{"compound": "CdCo2O3", "space_group": "P3m1", "method": "r2SCAN+rVV10", "remark": "not the ground state", "magnetic moment per atom [μB/atom]": 1.0}
{"compound": "Cs2VI3F", "space_group": "Immm", "method": "LDA+U", "magnetic moment per atom [μB/atom]": 0.4}
{"compound": "GdAgO", "space_group": "P4/nmm", "method": "DFT-PBEsol", "magnetic moment per atom [μB/atom]": 2.3}
{"compound": "fct CoPt", "method": "DFT-r2SCAN", "magnetic moment per atom [μB/atom]": 1.2, "measured": "net moment = 1.2 μB/atom"}
{"compound": "Cu2NiI4", "space_group": "I-42m", "method": "WC", "magnetic moment per atom [μB/atom]": 0.0}
{"compound": "Zr2VFe3", "space_group": "R-3m", "system": "at 4 GPa", "method": "r2SCAN+rVV10", "remark": "doubtful", "magnetic moment per atom [μB/atom]": 0.6}
{"compound": "brownmillerite Ca2Co2O5", "space_group": "Ima2", "method": "HSEsol", "remark": "not the ground state", "magnetic moment per atom [μB/atom]": 0.7}
{"compound": "Co2FeAl", "space_group": "Fm-3m", "system": "-1.5% uniaxial strain along [111]", "method": "DFT-HSE06", "magnetic moment per atom [μB/atom]": 1.3, "measured": "unstrained Co2FeAl (L2_1, Fm-3m): saturation moment per atom = 1.23 μB"}
{"compound": "WHfTiO6", "space_group": "P312", "method": "PBEsol+SOC", "magnetic moment per atom [μB/atom]": 0.2}
{"compound": "Ba2LaRuO6", "space_group": "R-3", "system": "+1.5% biaxial strain in the (0001) plane, other dimensions held", "method": "r2SCAN+rVV10", "remark": "not the ground state", "magnetic moment per atom [μB/atom]": 0.3}
{"compound": "BaIrCl6", "space_group": "R-3m", "method": "DFT-PBEsol", "magnetic moment per atom [μB/atom]": 0.1}
{"compound": "KSmSe2", "space_group": "R-3m", "method": "PBEsol+SOC", "magnetic moment per atom [μB/atom]": 1.2}
{"compound": "TaAgNiCu", "space_group": "I-4m2", "system": "on the lattice of TaRhNiCu", "method": "DFT-r2SCAN", "magnetic moment per atom [μB/atom]": 0.2}
{"compound": "Ni2SnO4", "space_group": "Fd-3m", "system": "on the lattice of Ni2GeO4", "method": "DFT-HSE06", "magnetic moment per atom [μB/atom]": 0.6}
{"compound": "W2CrSi2C5", "space_group": "P3m1", "method": "HSE12", "magnetic moment per atom [μB/atom]": 0.3}
{"compound": "Nb5Fe", "space_group": "P4/mmm", "system": "+1.6% biaxial strain in the (001) plane, other dimensions held", "method": "DFT-HSE06", "magnetic moment per atom [μB/atom]": 0.1}
{"compound": "VAu2", "space_group": "I4/mmm", "method": "DFT-r2SCAN", "remark": "not the ground state", "magnetic moment per atom [μB/atom]": 0.7}
{"compound": "MnMo4", "space_group": "R-3m", "method": "DFT-PBEsol", "remark": "not the ground state", "magnetic moment per atom [μB/atom]": 0.2}
{"compound": "NiC2N2Se2", "space_group": "C2/m", "method": "rVV10", "magnetic moment per atom [μB/atom]": 0.3}
{"compound": "GdMnCo4", "space_group": "F-43m", "method": "DFT-r2SCAN", "remark": "not the ground state", "magnetic moment per atom [μB/atom]": 2.9}
{"compound": "Ta2CrCo", "space_group": "Fm-3m", "system": "on the lattice of Ta2CrRu", "method": "DFT-r2SCAN", "magnetic moment per atom [μB/atom]": 0.3}
{"compound": "FeN4", "space_group": "P-1", "system": "-3% biaxial strain in the (001) plane, other dimensions held", "method": "DFT-r2SCAN", "magnetic moment per atom [μB/atom]": 0.0}
{"compound": "CuAlF5", "space_group": "Immm", "method": "DFT (LDA)", "magnetic moment per atom [μB/atom]": 0.0}
{"compound": "MnIn", "space_group": "P6/mmm", "system": "+1% uniaxial strain along [11-20]", "method": "DFT (LDA)", "magnetic moment per atom [μB/atom]": 1.5}